Task: estimate the WC result for wurtzite AlSb [P63mc].
Answer: volume per atom 29 A^3/atom
As measured, AlSb (F-43m) has a volume of 28.86 Å³/atom (diffraction).